r2SCAN gives Nb₂CSi (R3̄m, rhombohedral) a calculated band gap of 0.00 eV.
MS2 gives a sheet of FeTe a net moment of 0.96 μB per atom.
PBEsol predicts that Al3P2As (P3m1) (+1.5% uniaxial strain along [1-100]) has a calculated band gap of 1.29 eV.
r2SCAN gives MoReS4 (Pm) (+1% uniaxial strain along [100], other dimensions held) a density of states within about 0.2 eV of the Fermi level of 0.508 states/eV per atom.
PBE gives magnesium germanium nitride (P3m1, trigonal) an energy of formation of -0.37 eV per atom.
PET-OMAD-S+D3(BJ) (machine-learned potential) predicts that Al2SeS (P-6m2) (-0.75% biaxial strain in the (0001) plane) has a lowest optical phonon at the zone centre (negative if imaginary) of -89.87 cm⁻¹.
optB88-vdW predicts that WC-type niobium nitride (+2% biaxial (0001) strain at constant perpendicular cell length) has a lowest optical phonon at the zone centre (negative if imaginary) of 475.5 cm⁻¹.
PBEsol gives B2 MgLi (Pm3̄m, cubic) a volume of 19.9 Å³ per atom.
r2SCAN predicts that FeSb3 (Im-3) has a density of states within about 0.4 eV of the Fermi level of 0.481 states/eV per atom, a spin polarisation near the Fermi level of -83.65 % and a largest spin moment on one atom of 1.207 μB.
r2SCAN predicts that arsenic (C2/m, monoclinic) has a density of states within about 0.4 eV of the Fermi level of 0.346 states/eV per atom.
r2SCAN gives Ga₂AsBr (R3m, rhombohedral) (+0.5% (0001) biaxial strain) a calculated band gap of 1.41 eV.
r2SCAN gives ordered Si₀.₅Ge₀.₅ (P6₃/mmc, hexagonal) a bulk modulus of 80 GPa.
PET-OMat-S (machine-learned potential) gives intermetallic CaPtGa (Pnma, orthorhombic) (-1% uniaxial strain parallel to [100]) a volume of 20.3 Å³ per atom. In the lab, unstrained CaPtGa (Pnma) shows a volume of 20.14 Å³/atom (diffraction).
PBE gives In4P3As (Amm2) a volume of 27.2 Å³ per atom.
WC gives metacinnabar (mercury sulfide) a longitudinal speed of sound in a polycrystal of 3.252 km/s, a transverse speed of sound in a polycrystal of 1.413 km/s and an elastic Debye temperature of 161.2 K. Experimentally, HgS (cinnabar, P3121) has a longitudinal speed of sound of 2.4 km/s and a transverse speed of sound of 1.27 km/s. Experimentally, HgS (phase not stated) has a Debye temperature of 152 K (calorimetric, extrapolated to 0 K).
PBEsol gives intermetallic CoPt₂NiAl₄ (Amm2, orthorhombic) (+4.5% (001) biaxial strain) a volume of 13.6 Å³ per atom.
PBEsol predicts that BaCaGa2Bi2 (P2/m) (+1.2% uniaxial strain along [100]) has a longest distance from Ba to its first shell of neighbours of 3.723 Å and a mean transverse strain of -0.220 %.
SCAN predicts that titanium nitride (P6₃/mmc, hexagonal) (constrained to the MoN lattice) has a density of states within about 0.2 eV of the Fermi level of 0.543 states/eV per atom.
PBEsol gives InGa₅P₃As₃ (Pm, monoclinic) (+1% uniaxial strain parallel to [001]) a longest distance from Ga to its first shell of neighbours of 2.471 Å and a mean transverse strain of -0.257 %.
PBE gives lanthanum lutetium oxide (C2/m, monoclinic) (+0.75% uniaxial strain parallel to [010]) a mean electron mass of 1.32 electron masses.
PBE+U predicts that potassium barium vanadium oxide (KBa₂V₃O₉) (P3̄m1, trigonal) has a net moment of 0.00 μB per atom.
r2SCAN predicts that TaNb₃As₂N₂ (Pmm2, orthorhombic) (remark: without LO-TO splitting) has a top optical phonon of 511 cm⁻¹.
PBEsol gives In2Ga3P5 (C2) a volume of 22.1 Å³ per atom.
GW (G0W0 from PBE) gives wurtzite ZnS (P63mc) a calculated band gap of 3.43 eV. When it is measured, the band gap is 3.91 eV (2H, 2 K, gap at Gamma).
PET-MAD-S 1.6 (machine-learned potential) predicts that intermetallic Ag₂Cu₃InSn₂ (Pm, monoclinic) (remark: without LO-TO splitting) has a top optical phonon of 198 cm⁻¹.
PBE predicts that a sheet of As4Se3S3 (+2% uniaxial strain along a shortest lattice vector) (remark: doubtful) has an electron affinity of 3.65 eV.
PBEsol gives fct CoPt a density of states within about 0.2 eV of the Fermi level of 1.101 states/eV per atom, a spin polarisation near the Fermi level of -62.48 % and a largest spin moment on one atom of 1.842 μB. Experimentally, it has an ordered moment of 1.7 μB (for Co, on a powder).
LDA predicts that indium niobate (P4̄m2, tetragonal) (remark: doubtful) has a mean electron mass of 0.68 electron masses.
PBE0@PBE predicts that a sheet of AsSbSTe2 (-1% biaxial strain in its plane) has an electron affinity of 3.59 eV.
MACE-MPA-0 (machine-learned potential) predicts that tantalum niobium indium selenide (TaNbIn₂Se₄) (P6̄m2, hexagonal) has a volume of 24.3 Å³ per atom.
optB88-vdW predicts that rubidium hafnium selenide (Rb₄HfSe₄) (P4̄3m, cubic) (remark: doubtful) has a hole mass (harmonic mean over directions) of 4.932 m_e.
PBE0 predicts that Mg₃PCl₃ (Pm3̄m, cubic) has a calculated smallest direct gap of 4.064 eV.